DFT results

Within r2SCAN, InTi5 (Cmmm, #65) is found to have a bulk modulus of 108 GPa.

Within r2SCAN, AgBa (Pnma, #62) is found to have a bulk modulus of 24 GPa.

La2Co4Ge3Sb (P4mm) was studied in r2SCAN, where its bulk modulus equals 101 GPa.

Au6LaSr2 (P6/mmm, #191) was studied in r2SCAN, where its bulk modulus equals 67 GPa.

Within r2SCAN, Co7Si (Fm-3m, #225) is found to have a bulk modulus of 205 GPa.

MoCrP2 (P63/mmc) was studied in r2SCAN, where its bulk modulus equals 137 GPa.

Sc4GeSe3 (Cmmm, #65) was studied in r2SCAN, where its bulk modulus equals 84 GPa.

lithium dysprosium tetraphosphate (C2/c, #15) was studied in r2SCAN, where its bulk modulus equals 61 GPa.

Co7H4P6O24 (P-1, #2) was studied in r²SCAN+U, where its bulk modulus equals 115 GPa.

Al4Ga2RhLa (P4/mmm, #123) was studied in r2SCAN, where its bulk modulus equals 99 GPa.

La8Sb5As (I-4) was studied in r²SCAN+rVV10, where its bulk modulus equals 60 GPa.

Within r²SCAN+rVV10, PdBa4 (P2/m, #10) is found to have a bulk modulus of 11 GPa.

MoAlLaO6 (P312, #149) was studied in r2SCAN, where its bulk modulus equals 150 GPa.

rock-salt YSe (Fm-3m) was studied in r2SCAN, where its bulk modulus equals 85 GPa. Experimentally, YSe (Fm-3m) has a bulk modulus of 82 GPa (powder, high-pressure energy-dispersive XRD).

CuPd5Sb (P4/mmm, #123) was studied in r2SCAN, where its bulk modulus equals 154 GPa.

Within r2SCAN, AuCuF6 (P21/c, #14) is found to have a bulk modulus of 28 GPa.

Within r²SCAN+U, manganese(II) hydrogen sulfate (P21/c, #14) is found to have a bulk modulus of 31 GPa.

GaCuPdTi (F-43m, #216) was studied in r2SCAN, where its bulk modulus equals 163 GPa.

Within r2SCAN, MnTlAs3S6 (P31c, #159) is found to have a bulk modulus of 17 GPa.

Al12Tc (Im-3, #204) was studied in r2SCAN, where its bulk modulus equals 103 GPa.

Within r²SCAN+rVV10, Rb5SiAs3 (Pnma, #62) is found to have a bulk modulus of 19 GPa.

Within r²SCAN+U, MgMnTeO6 (P312) is found to have a bulk modulus of 135 GPa.

Within r2SCAN, Al3Au2IrZr2Hf (Amm2, #38) is found to have a bulk modulus of 156 GPa.

Within r2SCAN, SrRhGe2 (Cmcm) is found to have a bulk modulus of 85 GPa.